RbFeCl4 (space group P21/m) by r²SCAN+U+rVV10 -> computed lowest direct bandgap 2.80 eV
Ba5Fe11O20(BO3) (space group R3) by r²SCAN -> ρ 4.79 g/cm^3, decomposition energy ΔE_d (compound minus competing phases) 21 meV/atom, cohesive energy of the solid 5.48 eV/atom
MgGe(BO3)2 (space group P2/c) by HSE -> computed lowest direct bandgap 5.59 eV
diamond cubic Si (space group Fd-3m) by the RPA on the volume (on PBEsol's orbitals) -> equilibrium volume V_0 within the random phase approximation (RPA) 20.18 Å^3/atom; vs observed: volume = 20.02 Å³/atom (300 K, diffraction)
Na3MoCl6 (space group P63/mcm) by r²SCAN+rVV10 -> E_f -1.78 eV/atom
NaPd6Pb (space group Fm-3m) by GGA-PBE -> atomic volume 16.8 Å^3/atom
YMgIr4B4 (space group F222), NM calculation by r²SCAN -> ρ 10.81 g/cm^3, cohesive energy of the solid 6.58 eV/atom, density of states at the Fermi energy 0.305 per eV per atom
Ti2Te (space group C2/m) by GGA-PBEsol -> magnetic moment 0.00 Bohr magnetons per atom
TlBF4 (space group I41/amd) by r²SCAN with spin-orbit coupling -> r2SCAN spin splitting at the valence band maximum 0.000 meV, Rashba parameter at the VBM (r2SCAN) 0.00 eV Å, CBM spin splitting (r2SCAN) 0.000 meV, r²SCAN conduction-band-edge Rashba constant 0.00 eV Å, valley splitting Δ_v of the valence band edge at the r²SCAN level 0.000 meV
Mg3TiO4 (space group P2/c) by r²SCAN -> largest atomic magnetic moment 1.20 μB, magnetization 0.00 T, energy change from FM to the most stable non-FM ordering -13 meV per magnetic atom
KCoSnO4 (space group P2/c) by r²SCAN+U -> E_f -1.68 eV/atom
Pb2(SO4)F2 (space group C2/c) by GGA-PBE -> E_f -1.75 eV/atom
LuCuS2 (space group Pnma) by GGA-PBE -> E_f -1.34 eV/atom
NiHf2Te2 (space group P63/mmc) by r²SCAN+rVV10 -> ρ 9.13 g/cm^3, decomposition energy ΔE_d (compound minus competing phases) 347 meV/atom, cohesive energy of the solid 5.10 eV/atom, density of states at the Fermi energy 0.33 per eV per atom
K13Fe4O17 (space group P-1) by r²SCAN+U -> atomic volume 17.6 Å^3/atom
PbZrF6 (space group Fm-3m) by GGA-PBE -> computed bandgap 5.54 eV
Sr2Mn3Ti2O10 (space group Imm2) by r²SCAN -> largest atomic magnetic moment 3.76 μB, magnetization 0.22 T, magnitude of the spin polarization at the Fermi level 32 %
CsPt2O3 (space group P-3m1) by r²SCAN+rVV10 -> atomic volume 17.9 Å^3/atom
K2ThI6 (space group P-31m) by vdW-DF-cx -> atomic volume 48.6 Å^3/atom
NbMnB4 (space group Pbam) by r²SCAN -> ρ 6.22 g/cm^3, cohesive energy of the solid 6.16 eV/atom, density of states at the Fermi energy 0.30 per eV per atom
o-MoRuP by r²SCAN -> negative of the reaction energy for O2 uptake 5.96 eV per molecule, O2 mass uptake (step 1) 4.7 %
LiSO3F (space group C2/m) by r²SCAN -> atomic volume 13.0 Å^3/atom; vs observed: volume = 13.50 Å³/atom (diffraction)
Li2(HF)2(HF2)2·H2O (space group C2), orbitals: F H Li O by r²SCAN+rVV10 -> computed smallest direct bandgap minus fundamental bandgap of an isolated layer 0.00 eV, ionisation energy of a free-standing layer 10.08 eV, vacuum level difference across the freestanding monolayer 0.00 eV, computed band gap shift of the free-standing single layer relative to the bulk 0.49 eV, 2D magnetization M_2D of a freestanding layer 0 μB per nm²
Cs2Ti(TeO3)3 (space group P63/m) by r²SCAN -> atomic volume 20.6 Å^3/atom
RaBa2Mn2O8 (space group R-3m) by GGA-PBEsol -> largest atomic magnetic moment 1.33 μB, magnetization 0.00 T, energy change from FM to the most stable non-FM ordering -9 meV per magnetic atom
Li5BC2 (space group C2/m) by a learned potential, harmonic, on a structure that the potential relaxed and DFT didn't -> minimum optical mode frequency at Γ from a machine-learning force field (MLFF, imaginary modes negative) 145 cm⁻¹, highest Γ-point phonon frequency without LO-TO splitting (machine-learning potential) 1457 cm⁻¹, lowest phonon frequency at cell-doubling wavevectors from a machine-learning potential (negative if imaginary) 66 cm⁻¹, most negative phonon frequency (MLIP, 0 if no imaginary modes) 0 cm⁻¹, highest phonon wavenumber calculated with a machine-learning force field 1506 cm⁻¹, mean phonon frequency ⟨ω⟩ (MLIP) 448 cm⁻¹
CoCl (space group P63/mmc), double counting: following, kelvin: 600 by PBEsol+DMFT at 600 K -> magnetic-ion PDOS normalized to the total DOS at the poorer DMFT gap edge (0 when the gap is absent or determined by a wide band) 0.0 %
InTa9O24 (space group C2/c) by r²SCAN -> ρ 8.29 g/cm^3, decomposition energy ΔE_d (compound minus competing phases) 34 meV/atom, cohesive energy of the solid 7.16 eV/atom
LiAlVO4 (space group Imma) by r²SCAN -> atomic volume 9.5 Å^3/atom
Co2CrAsO6 (space group R3) by r²SCAN+U -> ρ 5.83 g/cm^3
Gd2MoO6 (space group Ccce) by GGA-PBE -> atomic volume 13.7 Å^3/atom
MoCl3 (space group Pnna) by r²SCAN+U+rVV10 -> largest atomic magnetic moment 2.11 μB, magnetization 0.00 T, energy change from FM to the most stable non-FM ordering -53 meV per magnetic atom